| formula | space group | method | cell volume per atom [Å³ per atom] | lab value |
|---|---|---|---|---|
| orthorhombic Ca3AlAs3 | No. 62 | r2SCAN meta-GGA | 24.6 | - |
| TaNi2 | I4/mmm | r2SCAN meta-GGA | 12.9 | volume 13.11 Å³/atom (diffraction) |
| tetragonal Ta5Sb4 | No. 87 | r2SCAN meta-GGA | 21.1 | volume 20.62 Å³/atom (293 K, diffraction) |
| rock-salt HfN | - | r2SCAN meta-GGA | 11.6 | volume 11.53 Å³/atom (diffraction) |
| tetragonal LaInO | No. 129 | r2SCAN meta-GGA | 24.8 | - |
| GeNbTe6 | Pm | r2SCAN meta-GGA | 29.8 | - |
| Cu2BeGeSe4 | I-4 | r2SCAN+rVV10 | 20.0 | - |
| orthorhombic Sr3In2Ge | No. 62 | r2SCAN meta-GGA | 36.6 | - |
| ludwigite-type Ni2GaO2(BO3) | - | r2SCAN+U | 9.3 | volume 9.27 Å³/atom (diffraction) |
| Ni2B | I4/mcm | r2SCAN meta-GGA | 8.5 | volume 8.82 Å³/atom (diffraction) |
| cubic La2O | No. 227 | r2SCAN meta-GGA | 25.8 | - |
| monoclinic EuRuSi2 | No. 11 | r2SCAN meta-GGA | 18.5 | - |